Simulation summary

DFT (PBEsol) gives WO3 in P-42_1m a calculated direct gap Eg,dir of 1.137 eV. Measurements on WO3 (P21/c) find a smallest direct gap of 3.5 eV (direct optical gap, photoelectrochemical). HSE06@PBE gives β-Ga2O3 in C2/m (under biaxial strain of +3% in the (001) plane) a calculated direct gap Eg,dir of 3.132 eV. In experiments on unstrained Ga2O3 (β, C2/m), the smallest direct gap is 4.9 eV (ARPES). HSE03 predicts that Zn3S2Te in I-4m2 has a calculated direct gap Eg,dir of 1.867 eV. PBE+SOC gives cubic NaTaO3 in Pm-3m (-3% uniaxial deformation along [001]) a calculated direct gap Eg,dir of 2.748 eV. In the lab, unstrained NaTaO3 (orthorhombic, Pnma) shows a band gap of 4.1 eV (direct). DFT (PBE) predicts that In3ScO6 in R3 ((0001) biaxial strain, ε∥ = -3%, ε⊥ = 0) has a calculated direct gap Eg,dir of 2.464 eV. GLLB-SC gives MgZnF4 in I41/amd (at 7.5 GPa) a calculated direct gap Eg,dir of 8.285 eV. DFT (PBEsol) predicts that HT-clinoenstatite MgSiO3 (uniaxial strain ∥ [010]: +2%, transverse dimensions constant) has a calculated direct gap Eg,dir of 4.647 eV. Measurements on unstrained MgSiO3 (enstatite, Pbca) find a band gap of 8.8 eV (300 K, normal-incidence specular reflectance). GLLB-SC predicts that GeSi3O8 in Cmmm ((001) biaxial strain, ε∥ = +2.4%, ε⊥ = 0) has a calculated direct gap Eg,dir of 5.862 eV. PBE0@PBE predicts that beta-quartz SiO2 has a calculated direct gap Eg,dir of 8.403 eV. As measured, SiO2 (P42/mnm) has an optical gap of 8.75 eV (single crystal, 290 K, optical absorption threshold). HSE06@PBE predicts that antifluorite Na2S in Fm-3m (+0.8% biaxial strain in the (001) plane) has a calculated direct gap Eg,dir of 3.331 eV. DFT-LDA predicts that BiGaO3 in P6_3/mmc has a calculated direct gap Eg,dir of 1.719 eV. DFT (PBEsol) predicts that CdZn2Ga2O6 in R3m has a calculated direct gap Eg,dir of 0.306 eV.